Al2In2PAs3 [C2/m], +1.2% biaxial strain in the (001) plane / DFT-PBEsol / lattice parameter along the a axis: 12.95 Å / b lattice parameter: 3.852 Å / lattice constant c: 6.507 Å / ρ_calc: 5.596 g/cm3 / mean NN distance: 2.635 Å / smallest first-neighbour distance of arsenic: 2.656 Å
tetragonal Zn₃BeS₄ [P4̄m2] / DFT-PBEsol / elastic constant C13: 66.55 GPa / elastic constant C33: 120.0 GPa / elastic constant C44: 53.23 GPa / VRH Poisson's ratio: 0.294 / longitudinal sound velocity vl (polycrystalline): 5.931 km s⁻¹ / isotropic aggregate VS: 3.206 km s⁻¹
orthorhombic ZnCdCa₂Se₄ [Amm2] / PET-MAD-S 1.6 (machine-learned potential) / GH: 9.80 GPa / VRH Young's modulus: 27.30 GPa / VRH Poisson's ratio: 0.393 / longitudinal sound velocity vl (polycrystalline): 3.756 km s⁻¹ / isotropic aggregate VS: 1.577 km s⁻¹ / Debye temperature from elastic constants: 170.5 K
K4SSe [P4/mmm] / B1WC / theoretical Eg: 3.20 eV
rhombohedral BaNa₄Sb₂ [R3̄m] / B3PW91 / theoretical Eg: 1.67 eV
1T-NbSe2 [P-3m1], at 4 GPa / rVV10 / V/N: 21.1 A^3/atom [experimental value: NbSe2 (P-6m2) at ambient pressure: volume = 22.24 Å³/atom (diffraction)]
tetragonal Ga₂TeSe [P4mm] / DFT-PBEsol / lowest ω_opt(Γ) (< 0 if imaginary): 45.68 cm-1 / ab-plane electron-phonon resistivity at 300 K: 22.80 μΩ cm / c-axis electron-phonon resistivity at 300 K: 59.09 μΩ cm / electron-phonon coupling parameter: 0.970 / electronic mean free path at T = 300 K: 4.543 nm
Cd2Al2SiGeN6 [P1] / DFT-PBEsol / bulk modulus: 184 GPa